Calculated properties

[HSE] BaCrO4 in Cmcm: calculated band gap = 4.07 eV; vs lab value: BaCrO4 (Pnma): band gap 2.63 eV (powder, UV-visible diffuse reflectance)
[r²SCAN] BaSr2NbO5 in Immm: maximum integrated spin magnetization within an atomic sphere = 0.35 μ_B
[r²SCAN shifted to the HSE06 gap] LiGdRhSb in F-43m: static refractive index n(0) = 4.15, ion-clamped dielectric constant = 17.2, refractive index at 589 nm = 4.32, photon energy hν at the 1 per micron onset of direct absorption = 1.31 eV, calculated absorption edge offset above Eg = 0.28 eV, photon energy hν at the 10 per micron onset of direct absorption = 1.35 eV
[r²SCAN] YPt2Zn2 in I4/mmm: calculated electronic band gap Eg with SOC included = 0.00 eV
[r²SCAN] NiRh5Zn6 in Immm: N(EF) = 0.44 per eV per atom
[r²SCAN] ScMgCu10 in Pmmm: reflectance at 450 nm = 59 %, reflectance at 550 nm = 64 %, reflectance at 633 nm = 67 %, reflectance at 650 nm = 67 %
[r²SCAN] Sr3PtZn in P2_1/m (remark: metallic, and in good metals electrons carry most of the heat): bulk/shear modulus ratio = 2.16, longitudinal speed of sound = 2.76 km s⁻¹, vt = 1.48 km s⁻¹, Debye sound velocity vD = 1.65 km s⁻¹, characteristic Debye temperature Θ = 151 K, κ_min = 0.30 W/m·K
[r²SCAN+rVV10] Ag4ZrSe4 in I-42m: me* = 0.35 mₑ
[r²SCAN] TiPdGe in P63mc: mean Bader basin volume V_Bader of Ti = 10.8 Å³, mean Bader basin volume V_Bader of Pd = 19.5 Å³, mean Bader basin volume V_Bader of Ge = 17.4 Å³
[r²SCAN+rVV10] monoclinic TlInS2: valence-band hole effective mass at an angle of 6° to c = 0.23 mₑ, hole mass along the b-axis = 0.72 mₑ, hole effective mass at 6 degrees from the direction perpendicular to the bc plane = 0.84 mₑ
[r²SCAN] NaHoSiO4 in Pnma: me* (DOS) = 0.51 mₑ, effective density of states for electrons at T = 300 K = 9e+18 cm^-3, energy separation between the two lowest conduction bands = 0.95 eV, effective mass of holes = 3.2 mₑ, hole density-of-states effective mass = 6.7 mₑ, Nv at 300 K = 4.4e+20 cm^-3
[r²SCAN] NbRuPt2 in P4/mmm: niobium 4d density of states at the Fermi energy per eV per niobium atom = 0.31, ruthenium 4d density of states at the Fermi energy per eV per ruthenium atom = 1.02, platinum 5d density of states at the Fermi energy per eV per platinum atom = 0.62
[r²SCAN+U] BaEr2CoO5 in Pnma: formation energy = -3.21 eV per atom
[r²SCAN] Ce2Rh3Si5 in Ibam: cerium 5d density of states at the Fermi energy per eV per cerium atom = 0.33, cerium 4f density of states at the Fermi energy per eV per cerium atom = 1.62, rhodium 4d density of states at the Fermi energy per eV per rhodium atom = 0.36, silicon 3p density of states at the Fermi energy per eV per silicon atom = 0.20
[r²SCAN] La2Mg3Ag2 in C2/m: bulk modulus B0 = 48 GPa
[r²SCAN+U] SrFeRhO6 in P312: magnetic moment = 0.00 μB per atom